Computed values

Compound	Space group	Case	Method	Remark	Result	experimental value
ordered Rb0.8Li0.2H	R-3m, #166	-	GW (G₀W₀@r2SCAN)	-	computed E_g (direct) 5.265 eV	-
ZrPd2Au	I4/mmm	-	r2SCAN+SOC	-	D(E) averaged from about 0.2 eV below to about 0.2 eV above E_F 0.322 states/eV per atom; ⟨v_F⟩ 5.920 10⁵ m/s	-
Tl2Ti2O7	C2/m, #12	-	r2SCAN+D3(BJ)-ATM	-	static dielectric constant 17.0	-
Ti2Zr2N3	C2/m, #12	-	MACE-MPA-0 (machine-learned potential)	-	volume 12.3 Å^3/atom	-
vanadium disilicide	Fm-3m, #225	-	DFT-PBEsol	-	volume 15.2 Å^3/atom	VSi2 (P6422): volume 12.82 Å³/atom (diffraction)
BaAg2SiSe4	I-42m, #121	under biaxial strain of +1.5% in the (001) plane	HISS	without LO-TO splitting	maximum zone-center phonon frequency (no LO-TO splitting) 428 cm^-1	-
Al5N2P3	R3m, #160	-	mTASK	-	hole effective mass (harmonic mean over directions) 0.484 mₑ	-
AlAsO4	P3121	+1.5% biaxial strain in the (0001) plane, other dimensions held	DFT-HSE06	-	computed E_g (direct) 6.312 eV	-
ErFe2Si2	I4/mmm, #139	under biaxial strain of -1% in the (001) plane	WC	-	near-E_F spin polarization -68.77 %; largest on-site spin moment 2.565 Bohr magnetons	-
TiAu5	P-62m, #189	fixed ScAu5 cell	DFT-r2SCAN	doubtful: the average over energy may be far from the value at the Fermi level itself, and can even change the other way	D(E) averaged from about 0.2 eV below to about 0.2 eV above E_F 0.692 states/eV per atom	-
Pd2P4S11O	P2, #3	-	DFT-HSE06	-	formation enthalpy -0.37 eV per atom	-
cesium hydride	P63/mmc, #194	-	r2SCAN+D4	-	lowest zone-center optical phonon frequency (negative if imaginary) 45.33 cm^-1; direction-averaged optical dielectric constant 3.001; polarization-averaged long-wavelength refractive index 1.732; n_e − n_o 0.030	CsH (Fm-3m): refractive index 1.28 (at 589 nm)
Mg2KInS4	I-42m, #121	-	MACE-MPA-0 (machine-learned potential)	-	bulk modulus 34 GPa	-
Sr2ZnNAs	P21/m	-	DFT-PBEsol	without LO-TO splitting	maximum zone-center phonon frequency (no LO-TO splitting) 595 cm^-1	-
CdTlAsSe	R3m	-	DFT-PBEsol	-	volume 29.3 Å^3/atom	-
BaReF6	R-3	-	DFT-HSE06	-	lowest zone-center optical phonon frequency (negative if imaginary) 20.38 cm^-1	-
TiWCoCu	Pmmm, #47	uniaxially strained by +1% along [001]	DFT-PBEsol	-	lowest zone-center optical phonon frequency (negative if imaginary) 134.9 cm^-1	-
KNaZn2Sb2	P-3m1	-	DFT-PBEsol	-	single-crystal elastic constant C13 9.68 GPa; single-crystal elastic constant C33 20.45 GPa; single-crystal elastic constant C44 12.40 GPa; Poisson's ratio (Voigt–Reuss–Hill average) 0.209; speed of sound (longitudinal, polycrystalline) 3.489 km/s; polycrystalline transverse sound velocity 2.115 km/s	-
Cd8S6TeSe	Pm, #6	-	DFT-r2SCAN	-	CBM effective mass 0.14 mₑ	-
ordered Hf0.5Ti1.5C	Pm, #6	-	DFT-PBEsol	-	speed of sound (longitudinal, polycrystalline) 5.957 km/s; polycrystalline transverse sound velocity 3.380 km/s; Debye characteristic temperature from elastic data 468.0 K	-
Cd4SSe2Te	Cmmm	-	DFT-PBEsol	-	⟨d_NN⟩ 2.781 Å; cell parameter a 8.098 Å; lattice parameter b 11.37 Å; c lattice constant 3.954 Å; average of the 6 shortest interatomic distances from the Cd site 2.836 Å	-
Bi2InTeSe3Cl	Cm, #8	-	DFT-r2SCAN	-	volume 29.2 Å^3/atom	-
CuGaGe	P4/nmm, #129	-	DFT (LDA)	-	computed band gap 0.00 eV	-
SrCaNi2Zn	Imm2	on the lattice of SrCaPd2Zn	DFT-r2SCAN	-	D(E) averaged from about 0.2 eV below to about 0.2 eV above E_F 0.560 states/eV per atom	-
Ba4SSe3	P4/mmm	-	DFT-r2SCAN	without LO-TO splitting	maximum zone-center phonon frequency (no LO-TO splitting) 195 cm^-1	-
magnesium boron nitride	P4/mmm, #123	uniaxially strained by -1.2% along [001]	DFT-PBEsol	-	lowest zone-center optical phonon frequency (negative if imaginary) 144.9 cm^-1	-
Mg2AlB6	R-3m, #166	-	BEEF-vdW	-	formation enthalpy -0.13 eV per atom	-
PdNi2Al	P4/mmm, #123	under 2.5 GPa	DFT-r2SCAN	without LO-TO splitting	maximum zone-center phonon frequency (no LO-TO splitting) 316 cm^-1	-
Mg2ZnCdSe4	I-4, #82	-	vdW-DF-C09	-	single-crystal elastic constant C13 43.35 GPa; single-crystal elastic constant C33 62.06 GPa; single-crystal elastic constant C44 21.91 GPa; Poisson's ratio (Voigt–Reuss–Hill average) 0.359; speed of sound (longitudinal, polycrystalline) 4.034 km/s; polycrystalline transverse sound velocity 1.892 km/s	-
TiMo3Si2C6	P3m1	-0.75% uniaxial strain along [0001]	DFT-PBEsol	without LO-TO splitting	maximum zone-center phonon frequency (no LO-TO splitting) 763 cm^-1	-
magnesium zirconate	R-3c, #167	-	M05-2X	-	computed band gap 9.11 eV	-
LaFeF6	Fm-3m, #225	under biaxial strain of +0.8% in the (110) plane	DFT-HSE06	without LO-TO splitting	maximum zone-center phonon frequency (no LO-TO splitting) 602 cm^-1	-